Simulation summary

crystal & symmetry & case & functional & remark & result & measured \\
\hline
HgZn3SeS3 & Pmm2 & - & LAK & doubtful: it includes the strain energy of another functional's geometry & formation energy -0.8 eV atom⁻¹ & - \\
BaBePH & P3m1, No. 156 & - & r2SCAN+D3(BJ)-ATM & - & mean atomic volume 17 Å³ per atom & - \\
PbCdSnS$_3$ & P3m1, No. 156 & - & GGA-PBEsol & without LO-TO splitting & highest-frequency Γ mode without LO–TO splitting 242 1/cm & - \\
beta-TaNO & P2$_1$/c, No. 14 & +2% biaxial strain in the (001) plane, other dimensions held & r²SCAN & - & average nearest-neighbor distance 2.050 Å; shortest center-to-vertex distance in the Ta coordination polyhedron 2.036 Å; distance from Ta to its farthest first-shell neighbor 2.229 Å & - \\
wurtzite CdO & - & -1% uniaxial strain along [1-100] & r²SCAN & - & lowest ω$_{opt}$(Γ) (< 0 if imaginary) 55.69 1/cm & - \\
Au$_2$Ga$_2$S$_3$Se & C2, No. 5 & on the lattice of Ag2Ga2S3Se & HISS & - & theoretical direct band gap 2.052 eV & - \\
MgZnSeTe & R3m, No. 160 & - & PET-OMAD-S (machine-learned potential) & - & C44 13.70 GPa; polycrystalline Poisson's ratio ν (Hill average) 0.338; longitudinal sound velocity v$_l$ (polycrystalline) 3.923 km/s; speed of sound (shear waves, polycrystal) 1.943 km/s; elastic Debye temperature θ$_D$ 215.7 K & - \\
In2BiSbSe4 & P2/m & -0.8% biaxial strain in the (001) plane & DFT-LDA & - & theoretical electronic band gap 0.0 eV & - \\
Ba$_4$SSe$_3$ & Cmmm, No. 65 & -1.2% biaxial strain in the (100) plane & r²SCAN & - & lattice parameter a 9.407 Å; unit-cell edge length b 13.03 Å; unit-cell edge length c 4.605 Å; volumetric mass density 4.816 g/cm3; average nearest-neighbor distance 3.247 Å; shortest center-to-vertex distance in the Ba coordination polyhedron 3.220 Å & - \\
AgFeSb & P4/nmm, No. 129 & - & HISS & - & N(E) within ~0.2 eV of E$_F$ 0.228 states/eV per atom; degree of spin polarisation around E$_F$ 18.00 %; max. atomic spin moment m$_s$ 3.198 Bohr magnetons & - \\
RbLiSeO4 & F-43m & - & GGA-PBEsol & - & bulk modulus K 37 GPa & - \\
MgHgZn$_2$Se$_4$ & P$\bar{4}$m2, No. 115 & -4.5% biaxial strain in the (001) plane, other dimensions held & WC & without LO-TO splitting & highest-frequency Γ mode without LO–TO splitting 379 1/cm & - \\
InP & P4$_2$/mnm, No. 136 & - & r²SCAN & - & mean atomic volume 27 Å³ per atom & InP (F-43m): volume = 25.03 Å³/atom (diffraction) \\
Ni$_9$Ga$_2$Ge & P$\bar{3}$m1, No. 164 & - & PBEsol+DMFT & - & largest screened d-shell local moment in the paramagnetic phase 0.151 Bohr magnetons; largest unscreened (instantaneous) d-shell local moment 1.011 Bohr magnetons; effective mass enhancement 1.669 & - \\
GaAl$_2$BN$_4$ & P3m1, No. 156 & - & HSE & - & theoretical direct band gap 4.888 eV & - \\
ZnGa$_2$STe$_2$Se & P1, No. 1 & +1.6% biaxial strain in the (100) plane, other dimensions held & GGA-PBEsol & doubtful & mean high-frequency relative permittivity 9.029; direction-averaged n(0) 3.005 & - \\
PbO & Pnma, No. 62 & at 1 GPa & r2SCAN+rVV10 & - & lowest ω$_{opt}$(Γ) (< 0 if imaginary) 18.23 1/cm & - \\
IrAsTe & P2$_1$3, No. 198 & - & DFT-LDA & - & mean atomic volume 19 Å³ per atom & - \\
h-BN & - & at 2 GPa & DFT-LDA & - & mean atomic volume 8 Å³ per atom & BN (P63/mmc) at ambient pressure: volume = 9.04 Å³/atom (diffraction) \\
ScAu$_4$ & I4/m, No. 87 & - & GGA-PBEsol & without LO-TO splitting & highest-frequency Γ mode without LO–TO splitting 221 1/cm & - \\
PdAu$_2$In & Fm$\bar{3}$m, No. 225 & - & optB86b-vdW & - & formation energy -0.2 eV atom⁻¹ & - \\
HfZrO$_4$ & P2$_1$/m, No. 11 & on the lattice of HfTiO4 & r²SCAN & - & theoretical direct band gap 5.401 eV & - \\
LuScGe2O7 & C2 & - & r2SCAN50 & - & theoretical electronic band gap 9.4 eV & - \\
Zr$_3$TiFe$_2$Al$_6$ & R3m, No. 160 & - & GGA-PBEsol & - & mean atomic volume 16 Å³ per atom & - \\